First-principles data

rev-vdW-DF2 predicts that orthorhombic ordered Hf₀.₇₅Ti₀.₂₅O₂ [Pmmm] has a mean atomic volume of 10.4 A^3/atom. r2SCAN meta-GGA predicts that triclinic ordered Mg₀.₄Cd₀.₄Zn₀.₂S [P1] (P1 configuration, 60% heteroatomic pairs) has a mean atomic volume of 23.0 A^3/atom. r²SCAN+D3(BJ) gives triclinic C₄H₅N₃O₂ [P1] (uniaxial [010] strain of -2%) (remark: doubtful: it relaxed to a cell whose proportions differ from the given one's by over 8%) a mean atomic volume of 9.1 A^3/atom. Experiment gives unstrained C4H5N3O2 (P1) a volume of 9.69 Å³/atom (105 K, diffraction). vdW-DF-cx gives AgIn2H7 [R-3m] a mean atomic volume of 11.2 A^3/atom. GGA-PBEsol predicts that rhombohedral arsenic telluride [R3̄c] has a mean atomic volume of 29.2 A^3/atom. When As2Te3 (C2/m) is measured, the volume is 28.47 Å³/atom (diffraction). PET-OMat-S (machine-learned potential) gives rhombohedral Mn4 Si1 V3 [R3̄m] (uniaxial [11̄00] strain of +2%) a mean atomic volume of 11.7 A^3/atom. DFT-LDA gives tetragonal Al1 Fe7 [I4/mmm] (biaxial ε∥ = +2.4%, (001) plane) a mean atomic volume of 10.8 A^3/atom. PET-OMat-S+D3(BJ) (machine-learned potential) predicts that triclinic niobium pentaiodide [P1̄] (pressurized to 2 GPa) has a mean atomic volume of 33.4 A^3/atom. Experimentally, NbI5 (P-1) at ambient pressure has a volume of 37.95 Å³/atom (diffraction). r²SCAN-L gives hexagonal Ta1 V5 [P6̄2m] a mean atomic volume of 14.6 A^3/atom. GGA-PBEsol gives tetragonal Fe1 Ir1 Pt6 [I4/mmm] a mean atomic volume of 14.5 A^3/atom. HSE06 hybrid DFT predicts that Sc2In3BN6 [P3m1] has a mean atomic volume of 11.0 A^3/atom. GGA-PBEsol predicts that orthorhombic iridium tetrafluoride [Fdd2] (biaxial ε∥ = +1%, (100) plane) has a mean atomic volume of 13.1 A^3/atom.